Calculations on RhPd8 (space group #139) ((001)-plane biaxial strain: +1.5%) with r²SCAN yield a strain along the (001) plane normal of -2.215 %. Calculations on CsCoS2 (space group #160) with MACE-MPA-0 (machine-learned potential) yield a formation energy per atom of -0.47 eV per atom. Calculations on Zr2Ta2C3 (space group C2/m) (+3% shear strain between [001] and [010]) with r²SCAN yield a density of states within about 0.2 eV of the Fermi energy of 0.282 states/eV per atom, a strain energy of 6.377 meV atom⁻¹ and a τ of 4.963 GPa. Calculations on FeRhAl2 (space group P4/mmm) (on the lattice of FeCoAl2) with PBEsol+DMFT yield a largest persistent d-electron local moment in the paramagnet of 0.321 Bohr magnetons, a highest instantaneous on-site magnetic moment of the d electrons of 1.585 Bohr magnetons and a ratio of the quasiparticle effective mass to the band mass of 1.409. Calculations on Sr4PbTe5 (space group #139) with LAK yield an average electron effective mass of 0.20 m_0. With r2SCAN+rVV10, we obtain for TiCo4Al3 (space group I4/mmm) a net magnetization of 0.17 Bohr magnetons per atom. With r²SCAN, we obtain for Ti3WC2N2 (space group #166) a calculated density of 7.958 g/cc, a mean nearest-neighbour (NN) spacing of 2.136 Å, a cell length a of 3.033 Å, a unit-cell parameter c of 29.81 Å and an average nearest-neighbor distance at the 6-coordinate W site of 2.169 Å. With r2SCAN+rVV10, we obtain for CaSnCl4 (space group #12) ((100)-plane biaxial strain: +3.6%) a longest center-to-vertex distance in the Ca coordination polyhedron of 2.791 Å and a strain along the (100) plane normal of -4.545 %. Calculations on YPt2Ge2 (space group P4/nmm) (at 12 GPa) with CHGNet 0.3.0 (machine-learned potential) yield a lowest Γ-point phonon frequency excluding acoustic modes (imaginary reported as negative) of 25.16 1/cm. With vdW-DF2, we obtain for Nb3In (space group #123) a bulk modulus B_0 of 119 GPa. Calculations on nickeline (NiAs) (space group P63/mmc) (+1.5% biaxial strain in the (0001) plane) with GGA-PBEsol yield a density of states within about 0.2 eV of the Fermi energy of 0.612 states/eV per atom, a mean Fermi speed of 5.221 10⁵ m/s, a strain energy of 4.481 meV atom⁻¹ and a mean biaxial stress (tension positive) of 3.448 GPa. With HSE, we obtain for Ru7RhNi2 (space group P3m1) a density of states within about 0.2 eV of the Fermi energy of 0.702 states/eV per atom. Calculations on Li5RhO4 (space group #12) with MACE-MPA-0 (machine-learned potential) yield a G_VRH of 39.99 GPa, an E_VRH of 102.5 GPa, a Poisson's ratio ν_H in the Hill approximation of 0.281, a polycrystalline longitudinal sound velocity of 6.417 km s⁻¹, a transverse acoustic velocity v_T in polycrystalline form of 3.540 km s⁻¹ and a Debye temperature from elastic wave velocities of 536.5 K. Calculations on ZnGa2S2TeSe (space group #1) (-0.8% uniaxial strain parallel to [001]) with RS-DDH yield a threshold energy for strong absorption (10 per micrometer) of 3.190 eV, a power reflection coefficient at 589 nm of 22.25 %, an optical constant n at 589 nm of 2.786, an optical extinction coefficient at a wavelength of 589 nm of 0.000, an optical constant n at 193 nm of 2.456 and an optical extinction coefficient at a wavelength of 193 nm of 2.096. With HISS, we obtain for silicon ditelluride (space group #205) (-1.6% uniaxial strain parallel to [111]) a density of states within about 0.4 eV of the Fermi energy of 0.432 states/eV per atom. With GGA-PBEsol, we obtain for Au5NiP (space group P4/mmm) an elastic stiffness coefficient c33 of 163.0 GPa, an elastic stiffness coefficient c44 of 33.82 GPa, a Poisson's ratio ν_H in the Hill approximation of 0.409 and a polycrystalline longitudinal sound velocity of 3.468 km s⁻¹. Calculations on Hf2MoSiC4 (space group #156) (P3m1 atomic arrangement with 40% mixed pairs) with GGA-PBEsol yield a volume per atom of 13.5 Å^3/atom. Calculations on Ag2NiSn (space group #156) with LAK (remark: doubtful: it includes the strain energy of another functional's geometry) yield a formation energy per atom of 0.30 eV per atom. In experiments on Ni (Fm-3m), the volume is 10.94 Å³/atom (diffraction). With EAM (force field), we obtain for nickel (space group #223) a volume per atom of 11.3 Å^3/atom. With r²SCAN, we obtain for CaZnSSe (space group #186) an average electron effective mass of 0.18 m_0. Calculations on W3Co4Ag (space group #156) with LDA yield a density of states within about 0.2 eV of the Fermi energy of 1.072 states/eV per atom, a spin polarisation of the electronic states near the Fermi level of -29.73 % and a maximum local spin moment of 1.572 Bohr magnetons. With HISS, we obtain for VMo2Se2Te4 (space group #156) (constrained to the HfMo2Se2Te4 lattice) a maximum local spin moment of 1.780 Bohr magnetons. Calculations on SrNiHgGa2 (space group #123) with GGA-PBEsol yield a volume per atom of 21.2 Å^3/atom. With SCAN, we obtain for YbLa2O4I (space group P4/mmm) (remark: 4f levels left out) a computed band gap of 0.00 eV. With GGA-PBEsol, we obtain for BaMn2F6 (space group P-31m) (on the lattice of PbMn2F6) a maximum local spin moment of 4.541 Bohr magnetons. Calculations on CsHgAlF6 (space group #149) with SCAN (remark: doubtful: it includes the strain energy of another functional's geometry) yield a formation energy per atom of -2.91 eV per atom. Calculations on Al4Si3GeO14 (space group R-3m) (on the lattice of Sc4Si3GeO14) with GW (G0W0 from PBE) yield a computed direct band gap of 4.727 eV and a 50th-percentile optical transition energy of 12.95 eV. With mBEEF, we obtain for V2Fe3Ni4 (space group #12) (remark: doubtful: it includes the strain energy of another functional's geometry) a formation energy per atom of -0.17 eV per atom. Calculations on MgSc2SnO6 (space group R3) with DD-RSH-CAM yield a computed band gap of 6.69 eV. Calculations on Li3ClI2 (space group #44) with MACE-MPA-0 (machine-learned potential) yield a G_VRH of 7.38 GPa, an E_VRH of 19.56 GPa, a Poisson's ratio ν_H in the Hill approximation of 0.326, a polycrystalline longitudinal sound velocity of 3.109 km s⁻¹, a transverse acoustic velocity v_T in polycrystalline form of 1.579 km s⁻¹ and a Debye temperature from elastic wave velocities of 171.5 K. With mTASK, we obtain for CaPdNiGa2 (space group #119) (at 2.5 gigapascals) a computed band gap of 0.00 eV. Calculations on KLiZn3O4 (space group Cm) (+1.5% biaxial strain in the (001) plane) with SG4 yield a directionally averaged hole effective mass (harmonic mean) of 0.937 m_0.